[r²SCAN] D022 Ga₃Hf (space group I4/mmm, #139): formation energy = -0.41 eV per atom; vs observed: formation enthalpy = -169.6 kJ/mol, or -0.4394 eV/atom (298 K, direct synthesis calorimetry)
[the RPA on formation and cohesion (on r²SCAN's orbitals)] YBr2Cl (space group C2/m): formation energy by the RPA = -2.30 eV per atom, cohesive energy by the RPA = 4.24 eV per atom
[r²SCAN] HfWN2 (space group Pnma): formation energy = -1.15 eV per atom
[r²SCAN] stannite Cu2ZnGeSe4 (space group I-42m), (001) surface: surface energy = 0.38 J/m²
[r²SCAN] Co₁₉Dy₅P₁₂ (space group P6̄2m, #189) (remark: 4f moments left out): largest atomic moment = 1.43 μB, magnetisation = 0.24 T, size of the spin polarisation at Fermi level = 75 %, lead of parallel spins over the best other order = 8 meV per magnetic atom
[HSE06] marcasite-type FeP2 (space group Pnnm): calculated band gap = 1.57 eV; vs observed: band gap = 0.4 eV (C18)
[r²SCAN+rVV10] frankdicksonite (barium fluoride): magnetic moment = 0.00 μB per atom
[r²SCAN] SrTe₂ (space group I4/mcm, #140): magnetic moment = 0.00 μB per atom
[r²SCAN] ZrCd7 (space group Fm-3m), (211) surface: surface energy = 0.87 J/m²
[HSE06] ScSbTe (space group Pnma, #62): calculated least direct gap = 0.75 eV, calculated band gap with spin-orbit coupling = 0.20 eV
[r²SCAN] β-Al₁₂Mg₁₇: bulk modulus = 55 GPa
[r²SCAN] AlBaH₅ (space group Pna2₁, #33): energy to give off H2 = 0.57 eV per molecule, mass that the first step gives off as H2 = 0.89 %
[r²SCAN] Nd3Cu3Bi4 (space group I-43d), (100) surface (remark: may be polar): surface energy = 0.99 J/m²
[a test of r²SCAN+U's magnetic order (no splitting calculated)] VO (vanadium monoxide) (space group Pmmn, #59) (remark: not an altermagnet): mean altermagnetic splitting in HSE06 = 0.000 eV
[PBEsol+DMFT at 600 K with a fixed double counting] Ga₃Mn₅ (space group Cmmm, #65): magnetic ions' share of the states at the poorer edge of the gap by DMFT, taken as 0 if there is no gap or a wide band sets it = 0.00 %, mean lasting moment of the Mn atoms by DMFT = 3.06 μB
[r²SCAN+rVV10] calcium ferrite-type CaAl₂O₄ (space group Pnma, #62): volume = 9.3 Å³ per atom; vs observed: CaAl2O4 (P21/c): volume = 12.76 Å³/atom (diffraction)
[r²SCAN+DMFT at 600 K with a fixed double counting] CrBaS₂ (space group P4/nmm, #129): magnetic ions' share of the states at the poorer edge of the gap by DMFT, taken as 0 if there is no gap or a wide band sets it = 0.00 %, mean lasting moment of the Cr atoms by DMFT = 3.74 μB
[r²SCAN] Cu₆Ca₂P₅ (space group I4/mmm, #139): shear modulus = 55 GPa, Young's modulus = 142 GPa
[r²SCAN] BaSi2-type barium digermanide(001) surface: surface energy = 0.45 J/m²
[r²SCAN] Zr3Ti2Ga3 (space group P63/mcm) (remark: the magnetic order is undecided): largest atomic moment = 0.59 μB, magnetisation = 0.14 T, size of the spin polarisation at Fermi level = 46 %, lead of parallel spins over the best other order = 1 meV per magnetic atom
[r²SCAN] ferroelectric rubidium dihydrogen phosphate: bulk modulus = 27 GPa
[r²SCAN+rVV10] MoCrS₄ (space group P6̄m2, #187): formation energy = -0.84 eV per atom
[r²SCAN] AlTa₃C(011) surface (space group Cmcm, #63): work function = 4.17 eV
[HSE06] Cd₂BaO₃ (space group Cmcm, #63): magnetic moment = 0.00 μB per atom